Calculated properties

LDA run on hexagonal molybdenum phosphide (remark: without LO-TO splitting) finished: highest Γ-point phonon frequency = 422 cm⁻¹ [observed: highest zone-centre phonon = 409 cm⁻¹ (single crystal, Raman at room temperature)]
LDA run on tetragonal AlInSb2 (P-4m2), ε_[001] = +1.5%, uniaxial finished: average volume per atom = 31.2 Å³ per atom
HSE06@PBE run on tetragonal Ag2AlInTe4 (I-4), biaxially strained by -1.6% in the (001) plane finished: calculated bandgap = 1.43 eV
MACE-MPA-0+D3(BJ) (machine-learned potential) run on rhombohedral NaLiTaNbO6 (R3), ε_[0001] = +2.4%, uniaxial finished: energy relative to the unstrained structure = 2.147 meV per atom, uniaxial stress σ (positive in tension) = 2.244 GPa
optB86b-vdW run on orthorhombic PZT 50/50 (Pb2ZrTiO6) (Pmm2), ε_[100] = +1.5%, uniaxial finished: directional harmonic mean hole mass ⟨1/mh*⟩⁻¹ = 0.530 mₑ
GGA-PBEsol run on orthorhombic HfWO5 (Pmn21) finished: d_max from W to its first coordination shell = 2.122 Å
r²SCAN run on Pb2SSe (C2/m), +2% biaxial strain in the (001) plane finished: energy relative to the unstrained structure = 6.867 meV per atom, avg. in-plane stress (+ = tension) = 1.952 GPa
GGA-PBEsol run on Al2InGaO6 (R3) (remark: doubtful) finished: directional harmonic mean hole mass ⟨1/mh*⟩⁻¹ = 1.681 mₑ
revPBE run on orthorhombic titanium orthosilicate (TiSiO4) (Cmmm) finished: average volume per atom = 9.5 Å³ per atom
WC run on MgGa2As2 (R-3m) finished: lowest zone-center optical phonon frequency (negative if imaginary) = 70.80 cm⁻¹
GGA-PBE run on tetragonal Ba2ZrPbO6 (P4/mmm) finished: average volume per atom = 15.8 Å³ per atom
r²SCAN run on In2AgZn (Fm-3m), on the lattice of Mg2AgZn finished: calculated bandgap = 0.00 eV